FeS2SbSe2 (space group P-6m2, hexagonal) / LDA (remark: not the ground state) / density of electronic states g(E) within roughly 0.2 eV on either side of the Fermi level: 0.605 states/eV per atom / degree of spin polarisation around E_F: -32.39 % / largest local magnetic moment (spin contribution): 1.900 Bohr magnetons
Mo3NbS7Se (space group Pm, monoclinic), biaxially strained by +3% in the (001) plane, cell otherwise fixed / r²SCAN+D3(BJ) / density of electronic states g(E) within roughly 0.4 eV on either side of the Fermi level: 0.263 states/eV per atom / elastic strain energy: 26.08 meV/atom / average of the two in-plane principal stresses (tension taken as positive): 7.348 GPa
O6Si2Ti (space group C2, monoclinic), (100) plane strained biaxially by -1% / r²SCAN / harmonic mean of the directional hole effective masses: 2.774 m₀
perovskite CrO3Y, applied [100]–[001] shear of +3.6% / mBJ (remark: not the ground state) / calculated VBM–CBM gap: 2.89 eV
TiMo3 (space group Fm-3m) / PET-OMat-S (machine-learned potential) / ΔH_f: -0.11 eV atom⁻¹
AuGaLi (space group F-43m, cubic), in the unit cell of AuZnGa / LDA / C44: 1.43 GPa / ν_H: 0.486 / polycrystalline P-wave velocity: 2.960 km/s / speed of sound (shear waves, polycrystal): 0.487 km/s / Debye temperature from elastic constants: 63.49 K
ordered W0.5Mo0.5PAs (space group Cm, monoclinic), under uniaxial strain of +2% in the [001] direction / PET-MAD-S 1.6 (machine-learned potential) / volume: 16.2 Å3/atom
HfGeO4 (space group P-4m2), at 3 GPa / GGA-PBE / electron band mass: 0.25 m₀
Sn2GeSiO8 (space group I-4) / GGA-PBE (remark: doubtful) / harmonic mean of the directional hole effective masses: 0.857 m₀
CaCu2O2 (space group I41/amd, tetragonal), (001) plane strained biaxially by -1% / GGA-PBE / cell parameter a: 5.285 Å / c-axis lattice parameter: 9.569 Å / calculated density: 4.950 g/cm3 / ⟨d_NN⟩: 1.944 Å / minimum first-shell distance around Cu: 1.860 Å / longest Cu bond length in the first coordination shell: 1.860 Å
SrAg2 (space group Fd-3m) / vdW-DF-cx / volume: 23.3 Å3/atom; vs measured: SrAg2 (Imma): volume = 25.57 Å³/atom (diffraction)
CaO3Ti (space group R3m, rhombohedral) / rSCAN (remark: doubtful: it includes the strain energy of another functional's geometry) / E − E(P4mm): 3.34 meV/atom
α-BeCl2 (space group Ibam) / PBE+D3(BJ) (remark: without LO-TO splitting) / highest optical phonon frequency at Γ: 692 cm-1
SnTe2 (space group Fd-3m, cubic) / r²SCAN / volume: 33.7 Å3/atom
1T-CrTe2 / r²SCAN / density of electronic states g(E) within roughly 0.2 eV on either side of the Fermi level: 0.452 states/eV per atom / ⟨v_F⟩: 5.992 10⁵ m/s / degree of spin polarisation around E_F: 27.59 % / largest local magnetic moment (spin contribution): 2.888 Bohr magnetons
ordered Hg0.5Cd0.5S0.75Se0.25 (space group P3m1, trigonal), (11-20) plane strained biaxially by -1.5% / LDA / elastic strain energy: 2.674 meV/atom / average of the two in-plane principal stresses (tension taken as positive): -1.120 GPa
SeTeZr, 2D form / r²SCAN / calculated direct band gap: 1.116 eV
ordered Sb2Se0.5Te2.5 (space group Cm, monoclinic) / PET-OMat-S+D3(BJ) (machine-learned potential) / lowest zone-center optical phonon frequency (negative if imaginary): 21.08 cm-1
ordered Hf0.75Zr0.25S1.25Se0.75 (space group Cm, monoclinic), (100) plane strained biaxially by +1% / PBE+D3(BJ) / volume: 23.2 Å3/atom
Si2Sn (space group P-3m1, trigonal) / GGA-PBE / calculated density: 3.835 g/cm3 / ⟨d_NN⟩: 2.434 Å / cell parameter a: 4.147 Å / c-axis lattice parameter: 10.17 Å / mean bond length between the Sn site and its 4 nearest neighbours: 2.642 Å
MoReS4, 2D form, biaxially strained in plane by +1% / optB88-vdW / density of electronic states g(E) within roughly 0.2 eV on either side of the Fermi level: 0.600 states/eV per atom / elastic strain energy: 1.845 meV/atom / mean in-plane stress (σ_xx + σ_yy)/2 (negative in compression): 0.843 N/m
CoFe2Mn (space group R-3m, rhombohedral), under uniaxial strain of +1% in the [11-20] direction / GGA-PBE (remark: doubtful) / density of electronic states g(E) within roughly 0.2 eV on either side of the Fermi level: 1.328 states/eV per atom / ⟨v_F⟩: 2.804 10⁵ m/s / degree of spin polarisation around E_F: -12.18 % / largest local magnetic moment (spin contribution): 1.876 Bohr magnetons / elastic strain energy: 0.636 meV/atom / uniaxial stress (tension positive): 1.959 GPa
CdGeO4Sn2 (space group Cm, monoclinic), external pressure of 4.5 GPa / optB88-vdW / electron band mass: 0.89 m₀
N3Ti2Zr (space group I4/mmm, tetragonal), under uniaxial strain of -1.5% in the [100] direction / GGA-PBEsol / c-axis lattice parameter: 13.03 Å / calculated density: 6.220 g/cm3 / ⟨d_NN⟩: 2.084 Å / minimum first-shell distance around Zr: 2.166 Å / longest Zr bond length in the first coordination shell: 2.215 Å / average transverse strain: 0.381 %
Se2TaTe2W (space group P-6m2, hexagonal), -3% [1-100] uniaxial strain, lateral dimensions fixed / optB88-vdW / density of electronic states g(E) within roughly 0.2 eV on either side of the Fermi level: 0.537 states/eV per atom / elastic strain energy: 10.26 meV/atom / uniaxial stress (tension positive): -4.520 GPa
Br6CeLa (space group P-6, hexagonal), under uniaxial strain of +1.5% in the [0001] direction / GGA-PBE / magnetic moment: 0.12 μB/atom
Mg3Sr (space group P63/mmc, hexagonal), (0001) plane strained biaxially by +1.5% / GGA-PBEsol / volume: 29.7 Å3/atom
WS2, sheet, +3% biaxial strain in its plane / HSE / calculated direct band gap: 2.018 eV
MgPbSSe (space group P-6m2, hexagonal) / GGA-PBEsol / harmonic mean of the directional hole effective masses: 0.554 m₀
B10NiTb2 (space group Pbam, orthorhombic) / GGA-PBE / volume: 9.8 Å3/atom
ordered LiTa0.5Nb0.5O3 (space group C2, monoclinic), under uniaxial strain of -1% in the [001] direction / GGA-PBEsol / volume: 11.8 Å3/atom
ordered CdSe0.5Te0.5 (space group R3m, rhombohedral) / GGA-PBEsol / E − E(P-3m1): -101.5 meV/atom